{"compound": "strontium hexaboride", "space_group": "Pm-3m", "method": "LDA", "polycrystalline P-wave velocity [km s⁻¹]": 9.422, "transverse wave speed cT in a polycrystalline solid [km s⁻¹]": 5.736, "Debye temperature from elastic wave velocities [K]": 872.2, "lab value": "Debye temperature = 889 K"}
{"compound": "uranium arsenide", "space_group": "Pm-3m", "method": "r²SCAN", "remark": "doubtful", "polycrystalline P-wave velocity [km s⁻¹]": 3.646, "transverse wave speed cT in a polycrystalline solid [km s⁻¹]": 1.819, "Debye temperature from elastic wave velocities [K]": 216.5}
{"compound": "Mo4NiGaS8", "space_group": "F-43m", "system": "on the lattice of Cr4NiGaS8", "method": "MACE-MPA-0 (machine-learned potential)", "polycrystalline P-wave velocity [km s⁻¹]": 5.974, "transverse wave speed cT in a polycrystalline solid [km s⁻¹]": 3.063, "Debye temperature from elastic wave velocities [K]": 393.4}
{"compound": "Al2Cu", "space_group": "I4/mmm", "method": "r²SCAN", "polycrystalline P-wave velocity [km s⁻¹]": 5.729, "transverse wave speed cT in a polycrystalline solid [km s⁻¹]": 2.549, "Debye temperature from elastic wave velocities [K]": 353.8, "lab value": "Al2Cu (I4/mcm): Debye temperature = 402 K (single crystal, from elastic constants, pulse-echo-overlap elastic constants at 4.2 K)"}
{"compound": "Nb2CoSb", "space_group": "P2_1/m", "method": "r²SCAN", "polycrystalline P-wave velocity [km s⁻¹]": 5.279, "transverse wave speed cT in a polycrystalline solid [km s⁻¹]": 2.831, "Debye temperature from elastic wave velocities [K]": 361.6}
{"compound": "Ru6Cd5P", "space_group": "Immm", "method": "PBEsol", "polycrystalline P-wave velocity [km s⁻¹]": 4.572, "transverse wave speed cT in a polycrystalline solid [km s⁻¹]": 2.304, "Debye temperature from elastic wave velocities [K]": 307.6}
{"compound": "Sc3Al", "space_group": "Pm-3m", "method": "SevenNet-0 (machine-learned potential)", "polycrystalline P-wave velocity [km s⁻¹]": 5.208, "transverse wave speed cT in a polycrystalline solid [km s⁻¹]": 2.216, "Debye temperature from elastic wave velocities [K]": 267.5}
{"compound": "BeMg2Te3", "space_group": "Cmc2_1", "method": "PBEsol", "polycrystalline P-wave velocity [km s⁻¹]": 3.953, "transverse wave speed cT in a polycrystalline solid [km s⁻¹]": 1.992, "Debye temperature from elastic wave velocities [K]": 216.0}